DFT-PBEsol predicts that AuAg3In [R3m] (-3% biaxial strain in the (0001) plane) has a cell volume per atom of 17 Å^3/atom.
DFT-r2SCAN predicts that AuPtBa₂As₂ [P6̄m2, hexagonal] (+1.5% biaxial strain in the (11-20) plane) has a cell volume per atom of 27 Å^3/atom.
DFT (LDA) gives Co₃MoGeSi₃ [R3, rhombohedral] (at 4 GPa) a cell volume per atom of 12 Å^3/atom.
PET-OMat-S (machine-learned potential) gives Ti₂ZrSi₂Ge [Cmmm, orthorhombic] (+1.5% uniaxial strain along [100]) a cell volume per atom of 16 Å^3/atom.
DFT-r2SCAN gives NbFeSb [F-43m] a cell volume per atom of 17 Å^3/atom.
rVV10 predicts that Al₂Co [P3̄m1, trigonal] has a cell volume per atom of 14 Å^3/atom.
DFT-PBEsol gives ordered Mg₀.₅Cd₀.₅CuO₂ [Pm, monoclinic] a cell volume per atom of 12 Å^3/atom.
PET-OMAD-S (machine-learned potential) predicts that Mo₂WNb [Pm, monoclinic] (+1.5% biaxial strain in the (001) plane) has a cell volume per atom of 16 Å^3/atom.
PET-MAD-S 1.6 (machine-learned potential) predicts that SnIn₆Au₂ [P3̄m1, trigonal] (P-3m1 order with 17% unlike pairs) has a cell volume per atom of 26 Å^3/atom.
DFT-PBEsol predicts that ordered MgS₀.₅Se₀.₂₅Te₀.₂₅ [R3m, rhombohedral] has a cell volume per atom of 26 Å^3/atom.
SevenNet-0 (machine-learned potential) predicts that Ru2Al9 [P21/c] has a cell volume per atom of 16 Å^3/atom.
PBE+rVV10L gives TiSnS4 [Imma] a cell volume per atom of 22 Å^3/atom.
DFT-r2SCAN predicts that Sn₂AuPd₂Cu [P3̄m1, trigonal] has a cell volume per atom of 17 Å^3/atom.
DFT-PBEsol gives Ta3WN4 [Imm2] (-2% biaxial strain in the (010) plane) a cell volume per atom of 10 Å^3/atom.
PET-OMat-S (machine-learned potential) gives ordered GaAs₀.₇₅Sb₀.₂₅ [Cm, monoclinic] (+1.5% biaxial strain in the (001) plane) a cell volume per atom of 26 Å^3/atom.
When MgTe (P63mc) is measured, the volume is 32.42 Å³/atom (diffraction). DFT-PBE predicts that rock-salt MgTe has a cell volume per atom of 27 Å^3/atom.
PET-OMat-S (machine-learned potential) predicts that SnPb₅Se₆ [P2/m, monoclinic] has a cell volume per atom of 30 Å^3/atom.
Measurements on unstrained CuCl (P63mc) find a volume of 21.25 Å³/atom (diffraction). PET-OMat-S+D3(BJ) (machine-learned potential) predicts that wurtzite CuCl (-2% uniaxial strain along [1-100]) has a cell volume per atom of 19 Å^3/atom.
SevenNet-l3i5 (machine-learned potential) predicts that Ga₃Te₂S [P3̄m1, trigonal] has a cell volume per atom of 24 Å^3/atom.
In experiments on Si (Fd-3m), the volume is 20.02 Å³/atom (300 K, diffraction). DFT-PBEsol gives lonsdaleite Si a cell volume per atom of 20 Å^3/atom.
Experimentally, BN (F-43m) at ambient pressure has a volume of 5.91 Å³/atom (diffraction). rev-vdW-DF2 gives BN [Fmm2, orthorhombic] (at 2 GPa) a cell volume per atom of 9 Å^3/atom.
rev-vdW-DF2 predicts that ZnGeO₃ [R3m, rhombohedral] has a cell volume per atom of 12 Å^3/atom.
DFT (LDA) gives Sn₂Ag₃Ni₃ [P4̄m2, tetragonal] (-2% biaxial strain in the (110) plane) a cell volume per atom of 15 Å^3/atom.
DFT-PBEsol predicts that V₃NbO₈ [Cm, monoclinic] has a cell volume per atom of 12 Å^3/atom.